PtTl2 (I4/mcm) was studied in LDA, where its cell volume per atom equals 21 Å³ per atom. In experiments on it, the volume is 21.58 Å³/atom (diffraction).
Within AM05, boron antimonide (BSb) (P6_3mc) is found to have a cell volume per atom of 18 Å³ per atom.
Within PBEsol, ZrNbN2 (P-6m2) ((0001) in-plane biaxial strain of +0.5%) is found to have a cell volume per atom of 11 Å³ per atom.
Within SevenNet-l3i5 (machine-learned potential), CdTiH3F3 (Pmmm) (remark: doubtful: it relaxed to a cell whose proportions differ from the given one's by over 8%) is found to have a cell volume per atom of 18 Å³ per atom.
Within MACE-MPA-0 (machine-learned potential), CoFe2 (Fmmm) is found to have a cell volume per atom of 12 Å³ per atom.
Within PET-OMat-S (machine-learned potential), Pb2ZnSeTe2 (P3m1) (pressure: 1.5 GPa) is found to have a cell volume per atom of 29 Å³ per atom.
Within PBEsol, PbZrS2F2 (P4mm) is found to have a cell volume per atom of 17 Å³ per atom.
ordered In0.25Ga0.75Se (P3m1) was studied in LDA, where its cell volume per atom equals 25 Å³ per atom.
Within EAM (force field), TaW3Mo2 (Cm) (-1% [010] uniaxial strain) is found to have a cell volume per atom of 16 Å³ per atom.
PtPdSi (P-62m) was studied in SevenNet-l3i5 (machine-learned potential), where its cell volume per atom equals 15 Å³ per atom.
WTaS3Se (P3m1) was studied in PBE+D3(BJ), where its cell volume per atom equals 19 Å³ per atom.
La3NiMnO8 (Cmcm) was studied in PBE+U, where its cell volume per atom equals 15 Å³ per atom.